Q: What does DFT-PBEsol give for Ti3Pt3Ge2Si (#156)?
A: The θ_D from the mean sound velocity is 340.2 K.

Task: estimate the PET-OMat-S (machine-learned potential) result for NaZn2AlTe4 (#121).
Answer: shear modulus (VRH average) 12.32 GPa, E_VRH 32.93 GPa, elastic stiffness c11 46.47 GPa, elastic stiffness c12 27.09 GPa, elastic stiffness c13 28.04 GPa and elastic stiffness c33 43.05 GPa

Q: What does DFT-r2SCAN give for GaAl3N4 (#38) (uniaxial [100] strain of +1%)?
A: The lattice parameter a is 3.144 Å, the lattice parameter b is 6.235 Å, the cell parameter along the c axis is 8.744 Å, the density ρ is 4.005 g/cc, the average nearest-neighbor distance ⟨d_NN⟩ is 1.896 Å and the shortest Ga–neighbor distance in the first coordination shell is 1.942 Å.

Task: estimate the optB88-vdW result for SrGaN (#129) (uniaxial [100] strain of -3%).
Answer: calculated E_g 0.00 eV

Q: What does DFT-HSE06 give for SrPdP (#109) (uniaxial [100] strain of -1.5%)?
A: The calculated E_g is 0.00 eV.

Task: estimate the DFT-r2SCAN result for Pd2Tl3 (P-3m1) (-2.4% biaxial strain in the (10-10) plane) (remark: without LO-TO splitting).
Answer: highest-frequency Γ mode without LO–TO splitting 167 cm⁻¹

Task: estimate the DFT-PBEsol result for Ti2SiN (#160).
Answer: ρ_0λ averaged over transport directions 13.52 10⁻¹⁶ Ω m², bulk resistivity × MFP, basal plane 9.731 10⁻¹⁶ Ω m², ρ × λ parallel to the c axis 61.18 10⁻¹⁶ Ω m², ν_H 0.237, longitudinal wave velocity of the polycrystalline aggregate 8.702 km/s and shear sound speed (polycrystalline) 5.110 km/s

Task: estimate the PBEsol+SOC result for Ag2MnSiS3Se (#8).
Answer: maximum spin magnetic moment on a single atom 4.252 μ_B and max. abs. orbital moment on a single atom 0.004 μ_B

Q: What does DD-PBE0+SOC give for chalcopyrite MgSiP2 (with the lattice vectors of CdSiP2)?
A: The calculated E_g is 2.20 eV.
In experiments on unstrained MgSiP2 (chalcopyrite, I-42d), the band gap is 2.03 eV (298 K, pseudodirect, E perpendicular to c, photoconductivity).

Task: estimate the vdW-DF-cx result for VMo (Cmmm).
Answer: heat of formation -0.10 eV per atom

Task: estimate the PBE0 result for Al3AsSb2 (Imm2) (at 3 GPa).
Answer: calculated smallest direct gap 2.397 eV

Task: estimate the DFT-HSE06 result for In4AlAs3Sb2 (R3m) (-1.5% biaxial strain in the (0001) plane).
Answer: calculated E_g 0.00 eV

Q: What does DFT-r2SCAN give for Hg2MgSTe2 (Cm)?
A: The harmonic mean of the directional hole effective masses is 0.148 m_0.

Q: What does WC give for TiTaCoAl5 (P4/mmm) (remark: not the ground state)?
A: The net magnetic moment μ is 0.26 μB per atom.

Q: What does DFT-PBEsol give for Cu2CdGeSe2Te2 (#42)?
A: The mean atomic volume is 25.2 Å³/atom.

Task: estimate the DFT-PBEsol result for LiAgIn2Se2S2 (#5).
Answer: harmonic mean of the directional hole effective masses 0.314 m_0, shear modulus (VRH average) 15.04 GPa, E_VRH 40.56 GPa, frequency of the highest optical mode at Γ in the computed cell 366.7 cm⁻¹, alloy formation enthalpy from the I-4 parent compounds LiAgIn2S4 and LiAgIn2Se4 1.834 meV per atom and ν_H 0.348

Task: estimate the SevenNet-l3i5 (machine-learned potential) result for Hg4Zn2SeTe5 (#8).
Answer: bulk modulus 36 GPa

Q: What does DFT-r2SCAN give for PbRhCl6 (R-3m) (on the lattice of BaRhCl6)?
A: The DOS within ~0.2 eV of E_F is 0.546 states/eV per atom, the degree of spin polarisation around E_F is -88.76 % and the maximum spin magnetic moment on a single atom is 0.498 μ_B.

Task: estimate the HSE06+D3(BJ) result for CH2N4 (#1).
Answer: heat of formation 0.15 eV per atom
In experiments on it, the formation enthalpy is 237.1 kJ/mol (quoted from the NIST WebBook).

Q: What does r2SCAN+D3(BJ) give for Bi3AsSe3Te3 (#160) (with the lattice vectors of Bi3SbSe3Te3)?
A: The average nearest-neighbor distance ⟨d_NN⟩ is 2.946 Å and the average distance from the As site to its 6 nearest neighbors is 2.959 Å.

Task: estimate the mTASK result for ScInAl2N4 (P-4m2).
Answer: calculated E_g 3.13 eV

Q: What does CAM-B3LYP give for Sr2LaTaO6 (#148) (with the lattice vectors of Ca2LaTaO6)?
A: The calculated E_g is 8.64 eV.

Task: estimate the HLE16 result for In4Si3GeO14 (#166).
Answer: relative permittivity ε_r (electronic contribution, averaged over directions) 3.720, long-wavelength index of refraction (isotropic average) 1.929 and linear birefringence (e-ray index minus o-ray index) -0.021

Q: What does DFT-PBEsol give for ZrAgAl2 (#123)?
A: The DOS within ~0.2 eV of E_F is 0.384 states/eV per atom, the average Fermi velocity is 5.793 10⁵ m/s, the shear modulus (VRH average) is 64.59 GPa, the E_VRH is 163.2 GPa, the elastic stiffness c11 is 184.8 GPa and the elastic stiffness c12 is 82.07 GPa.